DFT results

formula  space group  case  method  remark  result  observed
rhombohedral Sr3Bi2S6  R-3m  -  r2SCAN+D3(BJ)  -  volume 26.7 Å³ per atom  -
tetragonal Mg3BN3  P4/mmm  +0.5% uniaxial strain along [001]  DFT-PBEsol  -  calculated smallest direct gap 0.410 eV  -
tetragonal LuIrFeB2  I-4m2  -  hybrid DFT (HSE06)  -  mean density of states in a window of roughly ±0.2 eV centred on E_F 0.201 states/eV per atom  -
monoclinic Co4Pt3Mn2  C2/m  -2.4% biaxial strain in the (001) plane  DFT (r2SCAN)  doubtful  E_strained − E_unstrained 3.902 meV per atom; mean biaxial stress (tension positive) -0.870 GPa  -
SbInO3  Pnma  +2.4% shear strain between [010] and [001]  hybrid DFT (HSE06)  -  calculated smallest direct gap 3.036 eV; E_strained − E_unstrained 2.001 meV per atom; σ_shear 1.983 GPa  -
tetragonal Nb7Sn  I4/mmm  -  MACE-MPA-0 (machine-learned potential)  -  K_0 178 GPa  -
trigonal V6O  P-31m  -  DFT (r2SCAN)  -  volume 12.4 Å³ per atom  -
orthorhombic ordered Rb0.5Na0.5Mg0.5Cd0.5Bi  Pmm2  -  MACE-MPA-0 (machine-learned potential)  -  E_f -0.36 eV/atom  -
pyrite-type PbO2  Pa-3  -  DFT (r2SCAN)  -  volume 12.9 Å³ per atom  PbO2 (P42/mnm): volume 13.87 Å³/atom (diffraction)
tetragonal SrPb2SnTe4  P4/mmm  +1.5% shear strain between [110] and [001]  hybrid DFT (HSE06)  -  calculated smallest direct gap 1.218 eV; hole effective mass m_h* harmonically averaged over directions 0.177 mₑ  -
rhombohedral MgCd2Sn2Se5  R3m  R3m order with 30% unlike pairs  PET-OMAD-S (machine-learned potential)  -  θ_D from elastic constants 231.1 K  -
GaSeF  C2/m  -  r2SCAN+D3(BJ)  -  volume 19.1 Å³ per atom  -
rhombohedral NiGaGe2O6  R3  -  DFT (r2SCAN)  -  volume 10.1 Å³ per atom  -
rhombohedral Li2PdBr6  R-3  -  r2SCAN+D3(BJ)  -  volume 24.7 Å³ per atom  -
cubic Re3Ge  Pm-3n  -  DFT (r2SCAN)  -  volume 14.7 Å³ per atom  -
WSSe  P-6m2  +0.5% biaxial strain in the (0001) plane  r2SCAN+D3(BJ)  -  calculated energy gap 0.73 eV  WSSe (P3m1): optical gap 1.84 eV (film, 1 layer, photoluminescence band centre)